Computed values

According to DFT (PBEsol), NbCo2Ag (space group P4/mmm, No. 123) (P4/mmm configuration, 33% heteroatomic pairs) has a DOS within ~0.4 eV of E_F of 0.709 states/eV per atom and an energy difference ΔE with respect to the Fm-3m ordered configuration of -39.16 meV/atom.
According to DFT (PBEsol), Mn2FePb (space group P4/mmm, No. 123) has a frequency of the lowest Γ-point optical mode (negative values denote imaginary frequencies) of 116.1 cm-1.
At the HSE06 hybrid DFT level, Sc6AlGaO2 (space group Fmmm) (-1.5% uniaxial strain along [010]) shows a mean atomic volume of 17 Å^3/atom.
According to DFT-LDA, carbon dioxide phase III has a hole eff. mass (directional harmonic avg.) of 2.198 m_0.
According to r2SCAN meta-GGA, Ta5Sb (space group P-62m, No. 189) has a crystal density of 15.22 g cm⁻³, an average nearest-neighbor distance of 2.924 Å, a unit-cell edge length a of 5.085 Å, a c of 4.999 Å and a shortest interatomic distance involving Ta of 2.912 Å.
According to PET-OMat-S (machine-learned potential), HfTiIr2Co2Ga2 (space group P-4m2, No. 115) (remark: without LO-TO splitting) has a highest-frequency Γ mode without LO–TO splitting of 272 cm-1.
At the OFR2 level, Ru5CoNi2 (space group I4/mmm) (at 16 GPa) shows a net magnetic moment μ of 0.2 μB per atom.
According to r2SCAN meta-GGA, In6PN2Sb3 (space group Cm, No. 8) has an average nearest-neighbor distance at the 4-coordinate N site of 2.378 Å.
At the PET-OMat-S (machine-learned potential) level, NiRuF6 (space group P312, No. 149) shows a G_H of 32.67 GPa, a Young's modulus (Voigt–Reuss–Hill average) of 83.43 GPa, an elastic stiffness coefficient c11 of 92.03 GPa, an elastic stiffness coefficient c12 of 39.24 GPa, an elastic stiffness coefficient c13 of 47.90 GPa and an elastic stiffness coefficient c33 of 111.2 GPa.
At the HSE06 hybrid DFT level, Hf2PdN (space group Cmcm) (+1% uniaxial strain along [100]) shows a DOS within ~0.2 eV of E_F of 0.503 states/eV per atom, an energy difference ΔE with respect to the unstrained lattice of 0.900 meV/atom and a uniaxial tensile stress (negative in compression) of 2.378 GPa.
According to DFT (PBEsol), LaSb2O4Cl (space group P4/mmm, No. 123) has a bulk modulus of 79 GPa.
At the r2SCAN meta-GGA level, Y3PSb2 (space group P-3m1, No. 164) ((0001) biaxial strain, ε_∥ = +1.5%, ε_⊥ = 0) shows a DOS within ~0.2 eV of E_F of 0.121 states/eV per atom, an energy difference ΔE with respect to the unstrained lattice of 6.074 meV/atom and a mean biaxial stress (tension positive) of 2.272 GPa.
At the SCAN level, HfSn3S7Se (space group R3m, No. 160) (under biaxial strain of -1.6% in the (0001) plane) shows a hole eff. mass (directional harmonic avg.) of 0.874 m_0.
According to HSE06+D3(BJ), HfVPt2Se8 (space group P2/m) (spins alternating (100) planes) has a theoretical band gap of 0.0 eV.
According to r2SCAN meta-GGA, La2RuFeSi4 (space group Amm2, No. 38) has a DOS within ~0.2 eV of E_F of 0.484 states/eV per atom.
At the EAM (force field) level, Ni2CuAl4 (space group R3m, No. 160) (remark: doubtful: it relaxed to a cell whose proportions differ from the given one's by over 8%) shows a mean atomic volume of 14 Å^3/atom.
According to r2SCAN meta-GGA, TiCr2NbO8 (space group C222, No. 21) (at 6 GPa) has a DOS within ~0.4 eV of E_F of 0.178 states/eV per atom, a DOS spin polarization near E_F of 100 % and a maximum site-projected spin moment of 2.460 μ_B.
According to r2SCAN meta-GGA, CoNiAl2 (space group Pmma, No. 51) ((010) biaxial strain, ε_∥ = +2%, ε_⊥ = 0) has a theoretical band gap of 0.0 eV.
At the PET-OMat-S+D3(BJ) (machine-learned potential) level, Cu2In2SSe3 (space group P1, No. 1) (remark: without LO-TO splitting) shows a highest-frequency Γ mode without LO–TO splitting of 298 cm-1.
At the HSE06 hybrid DFT level, BaScCuSe3 (space group Cmcm, No. 63) shows a theoretical smallest direct gap of 1.777 eV.
Experimentally, C10O10Mn2 (C2/c) has b = 7.1 Å (X-ray diffraction, on the paper's own axes). According to r²SCAN+rVV10, C10O10Mn2 (space group C2/c, No. 15) has a crystal density of 2.053 g cm⁻³, an average nearest-neighbor distance of 1.202 Å, a unit-cell edge length a of 17.00 Å, a unit-cell edge length b of 6.676 Å, a c of 13.88 Å and a lattice parameter β (conventional cell) of 126.8 °.
According to PBEsol+DMFT, MoPt3Si5 (space group P3m1, No. 156) has a largest screened d-shell local moment in the paramagnetic phase of 0.345 μ_B, a largest instantaneous d-shell magnetic moment of 1.847 μ_B and a quasiparticle mass enhancement 1/Z of 1.141.
At the HSEsol level, ordered PbSe0.5Te0.5 (space group P4/mmm, No. 123) (remark: doubtful: it includes the strain energy of another functional's geometry) shows an energy difference ΔE with respect to the Imma ordered configuration of 13.82 meV/atom.
According to r2SCAN meta-GGA, Pt2Ni9Ge (space group I4/mmm, No. 139) (I4/mmm configuration, 56% heteroatomic pairs) has a net magnetic moment μ of 0.5 μB per atom.
At the r2SCAN meta-GGA level, CoPt4Ni3Si4 (space group Pm, No. 6) (under biaxial strain of +3% in the (001) plane) shows a maximum first-shell bond length around nickel of 2.851 Å and a strain component in the direction normal to (001) of -2.977 %.
At the DFT (PBEsol) level, Mn2CoIn (space group F-43m) (remark: doubtful) shows a mean atomic volume of 13 Å^3/atom.
At the r2SCAN meta-GGA level, TaSiP (space group P4/nmm) shows a DOS within ~0.2 eV of E_F of 0.230 states/eV per atom, a G_H of 119.4 GPa, a Young's modulus (Voigt–Reuss–Hill average) of 295.0 GPa, an elastic stiffness coefficient c11 of 337.6 GPa, an elastic stiffness coefficient c12 of 102.8 GPa and an elastic stiffness coefficient c13 of 89.52 GPa.
According to DFT-LDA, NaHgF3 (space group R3c, No. 161) (remark: doubtful: it relaxed to a cell whose proportions differ from the given one's by over 8%) has a mean atomic volume of 13 Å^3/atom.
At the r²SCAN+SOC level, MgLu2B6 (space group P63/mmc, No. 194) (remark: doubtful: it includes the strain energy of another functional's geometry) shows a ΔE_f of -0.6 eV/atom.
According to SCAN+rVV10, Co4Ni3Cu (space group P2/m) has a net magnetic moment μ of 1.2 μB per atom.
According to r2SCAN meta-GGA, ordered ZnGa0.5Al0.5 (space group C2/m, No. 12) ((001) biaxial strain, ε_∥ = +2.4%, ε_⊥ = 0) has a mean biaxial stress (tension positive) of 4.260 GPa.
According to r2SCAN meta-GGA, Cu2MnHfS4 (space group I-42m, No. 121) (under biaxial strain of +2% in the (010) plane) has a mean atomic volume of 21 Å^3/atom.